Simulation summary

| crystal | symmetry | theory | volume [Å³/atom] | experiment |
|---|---|---|---|---|
| lithium tetrafluoroborate (LiBF4) | Cmcm | r2SCAN | 10.3 | LiBF4 (P3121): volume = 12.67 Å³/atom (200 K, diffraction) |
| Rb2CdO2 | Pbcn | HSE06 | 21.4 | - |
| Ir3Hg2Zn | P4/mmm | r2SCAN | 15.9 | - |
| potassium tetrabromozincate (K2ZnBr4) | P21 | r²SCAN+rVV10 | 32.1 | volume = 32.63 Å³/atom (144 K, diffraction) |